We ran PBE0 on barium metaantimonate [P3̄1m] (biaxially strained by -1.2% in the (0001) plane) and found that its computed direct band gap is 5.592 eV.
When Co₂WTi [P4/mmm] is calculated with PET-OMat-S (machine-learned potential), the bulk modulus K is 212 GPa.
We ran PBE on Ni₂FeTeO₆ [R3] and found that its density is 6.047 g cm⁻³, its ⟨d_NN⟩ is 2.011 Å, its lattice constant a is 5.162 Å, its c is 14.16 Å and its mean Fe-site bond distance (CN = 6) is 2.090 Å.
When AlGaO₃ [Cm] is calculated with PBE+D2, the effective mass of electrons is 0.32 m_e.
When Al₄InN₅ [R3m] is calculated with SevenNet-0 (machine-learned potential), the volume per atom is 12 Å3/atom.
When PdNa₂C₂ [P3̄m1] is calculated with WC, the volume per atom is 18 Å3/atom.
When an ultrathin sheet of iron monoselenide (+0.5% in-plane biaxial strain) is calculated with PBE (remark: doubtful), the DOS within ~0.2 eV of E_F is 0.686 states/eV per atom.
We ran PBE on HfZr₃ [Pm3̄m] and found that its DOS within ~0.2 eV of E_F is 1.486 states/eV per atom, its average Fermi velocity is 4.366 10⁵ m/s, its polarization-averaged intraband plasma energy is 6.184 eV and its orientationally averaged ρλ figure of merit is 6.286 10⁻¹⁶ Ω m².
We ran WC on WMoO6 [P4/mmm] (remark: doubtful) and found that its DOS within ~0.2 eV of E_F is 0.079 states/eV per atom.
When MoWS₂Se₂ [P6̄m2] (biaxially strained by +1.5% in the (0001) plane) is calculated with GFN1-xTB (tight binding) (remark: doubtful: it relaxed to a cell whose proportions differ from the given one's by over 8%), the volume per atom is 19 Å3/atom.
Experimentally, unstrained MnLi2O3 (C2/m) has a band gap of 2.17 eV (powder, diffuse reflectance) and an ordered moment of 2.345 μB (for Mn, 6 K, neutron powder diffraction). When layered MnLi₂O₃ [C2/m] (under uniaxial strain of +1.6% in the [010] direction) is calculated with HSE03, the computed direct band gap is 3.952 eV and the max. atomic spin moment m_s is 2.876 μB.
In the lab, Ga3Nb (I4/mmm) shows a = 3.79 Å (TiAl3 type (DO22)). When TiAl3-type Ga₃Nb is calculated with PBEsol, the density is 8.128 g cm⁻³, the ⟨d_NN⟩ is 2.668 Å, the lattice constant a is 3.772 Å, the c is 8.673 Å and the mean Nb-site bond distance (CN = 12) is 2.805 Å.
When W₂NiKO₈ [P3̄m1] is calculated with PBE+U, the net spin moment is 0.0 μB/atom.
We ran PBE on scheelite-type NaO₄I [I4₁/a] (biaxially strained by -3% in the (001) plane) (remark: doubtful) and found that its harmonic mean of the directional hole effective masses is 5.187 m_e.
We ran LDA (VWN) on CuNiCo₂ [P6̄m2] and found that its net spin moment is 1.0 μB/atom.
We ran LDA on Zr₂HfO₆ [Immm] (remark: doubtful) and found that its harmonic mean of the directional hole effective masses is 0.704 m_e.
As measured, Ge2Sb2Te5 (layered tetradymite-like, P-3m1) has a formation enthalpy of -96.16 kJ/mol (298 K, silver-saturated, extrapolated from 455-505 K, EMF of galvanic cells). When GST225 [Cm] is calculated with PET-OMAD-S (machine-learned potential), the formation energy is -0.1 eV atom⁻¹.
We ran PET-OMat-S (machine-learned potential) on BiGaFe₃Mn₃ [P6̄m2] and found that its formation energy is 0.2 eV atom⁻¹.
When Pb₅Mg₃S₇Se [R3m] (biaxially strained by +0.8% in the (0001) plane) is calculated with r²SCAN, the relative change in the (0001) interplanar spacing is -0.655 %.
We ran PBEsol on BaPbZr2O6 [I4mm] (+0.5% uniaxial strain along [100]) and found that its effective mass of electrons is 0.57 m_e.
In the lab, AuCu3 (Pm-3m) shows a bulk modulus of 152 GPa. When L12 AuCu3 [Pm-3m] is calculated with PET-OMAD-S (machine-learned potential), the bulk modulus K is 151 GPa.
When Cu₂AgSb [F4̄3m] (at 2 gigapascals) is calculated with SCAN, the volume per atom is 16 Å3/atom.
When CoSc₂LuSi₃ [C2/m] is calculated with PBE, the max. atomic spin moment m_s is 0.000 μB.
We ran LAK on Ta2MoTiSi4 [Pmm2] and found that its DOS within ~0.2 eV of E_F is 0.393 states/eV per atom.
When Cu₇LiO₄ [C2/m] is calculated with PBEsol (remark: doubtful), the effective mass of electrons is 3.39 m_e.
We ran PBE on Ti₃ZrO₈ [Cm] (biaxially strained by -2% in the (100) plane) and found that its largest O–ligand distance in the first coordination shell is 2.188 Å and its relative change in the (100) interplanar spacing is 2.029 %.
When Zn₂MgO₃ [P3m1] (biaxially strained by +0.75% in the (0001) plane) is calculated with PET-OMat-S (machine-learned potential), the volume per atom is 12 Å3/atom.
We ran HSE06 on a sheet of TiS2 and found that its computed band-gap energy is 0.5 eV.
When unstrained HfO2 (monoclinic, P21/c) is measured, the smallest direct gap is 5.61 eV (powder, 300 K, diffuse reflectance). When orthorhombic-I hafnium(IV) oxide [Pbca] (biaxially strained by -0.8% in the (001) plane) is calculated with HSE06@PBE, the computed direct band gap is 5.865 eV.
We ran PBEsol on PtMn₃N [R3̄m] (biaxially strained by +1% in the (101̄0) plane) and found that its lattice constant a is 5.365 Å, its c is 6.620 Å, its density is 11.18 g cm⁻³, its ⟨d_NN⟩ is 2.060 Å, its shortest center-to-vertex distance in the Pt coordination polyhedron is 2.683 Å and its largest Pt–ligand distance in the first coordination shell is 2.723 Å.
When Sc₂YN₃ [Immm] (+1% strain along [100], no Poisson relaxation) is calculated with SevenNet-l3i5 (machine-learned potential), the total energy per atom referenced to zero strain is 1.348 meV per atom and the uniaxial stress (+ tensile, − compressive) is 3.375 GPa.
When an ultrathin sheet of CuTeMoO₆ is calculated with PBEsol, the net spin moment is 0.1 μB/atom.